Simulation summary

DFT (PBEsol) run on InAlPSb [P-4m2], neutral P-on-Sb antisite, 32-atom cell finished: mean outward shift of the defect site's first shell of neighbours = -0.195 Å, largest shift of a host atom = 0.204 Å
DFT (PBEsol) run on Ga₂AlAsSb₂ [P3m1, #156] finished: bulk modulus = 57 GPa
WC run on wurtzite CdTe [P63mc], (10-10) surface, 15.8 Å film finished: electron affinity = 4.14 eV [experiment: CdTe (F-43m): electron affinity 4.28 eV]
DFT (PBEsol) run on sinoite (Si₂N₂O), neutral vacant N site, 30-atom cell, from the pure elements finished: formation energy = 5.61 eV
DFT (r2SCAN) run on As₂STe₂ [Cm, #8], (010) surface plane, 3.9 Å film (remark: doubtful: it includes the strain energy of another functional's geometry) finished: surface energy = 0.00 J/m2
HSE06@PBE run on w-AlN, (11-20) surface plane, 7.8 Å film finished: ionization potential = 6.57 eV [experiment: AlN (P63mc): ionisation energy 9.5 eV (air-exposed epitaxial film, unchanged after sputter and anneal, synchrotron ARUPS)]
PBE+D3(BJ) run on copper tin oxide CuSnO₂ [P4mm, #99], free-standing 2D crystal, 3 layers finished: mean distance to the nearest neighbour = 2.030 Å, height between the outermost atoms = 9.938 Å, mean spacing of the layers = 4.206 Å
PBE+D3 run on ordered In₀.₂Ga₀.₄Al₀.₄Sb [R3m, #160], (11-20) surface plane, 4.5 Å film finished: calculated smallest direct gap = 1.458 eV
DFT (r2SCAN) run on ZnCd2Hg3Te6 [P1] finished: mean distance from Cd to its 4 nearest neighbours = 2.841 Å
LAK run on cubic GaN, (110) surface plane, 4.8 Å film finished: ionization potential = 5.81 eV [experiment: GaN (P63mc): ionisation energy 7.5 eV (p-type; sum of electron affinity and band gap)]
DFT-LDA run on Hf₂ZrS₅Te [Cm, #8], free-standing 2D crystal, 1 layer (remark: doubtful: it includes the strain energy of another functional's geometry) finished: formation energy = -1.57 eV/atom
r²SCAN+D3(BJ) run on ordered AlSe₀.₇₅S₀.₂₅ [P3m1, #156] finished: calculated widest gap near the Fermi level = 1.465 eV, calculated gap between filled and empty levels = 1.465 eV
DFT (r2SCAN) run on In₂AlAsSb₂ [P3m1, #156], Sn on the Al site, 1 in 4 finished: substitution energy = 0.70 eV
DFT (PBEsol) run on ordered LiCl₀.₇₅Br₀.₂₅ [C2/m, #12], neutral Br self-interstitial, under +3% of biaxial strain in the (001) plane ({311} on the underlying cubic axes), 32-atom cell finished: calculated widest gap near the Fermi level = 4.003 eV, calculated gap between filled and empty levels = 0.545 eV
r²SCAN+D3(BJ) run on Ge₂SiC [P-4m2, #115], neutral antisite Ge on the Si sublattice, 32-atom cell, from the pure elements (remark: doubtful: it includes the strain energy of another functional's geometry) finished: formation energy = 0.10 eV
DFT (PBE) run on ordered Sn₀.₂Si₀.₈C [P3m1, #156], neutral vacant C site (site 3 of 5), 30-atom cell, from the pure elements finished: formation energy = 0.16 eV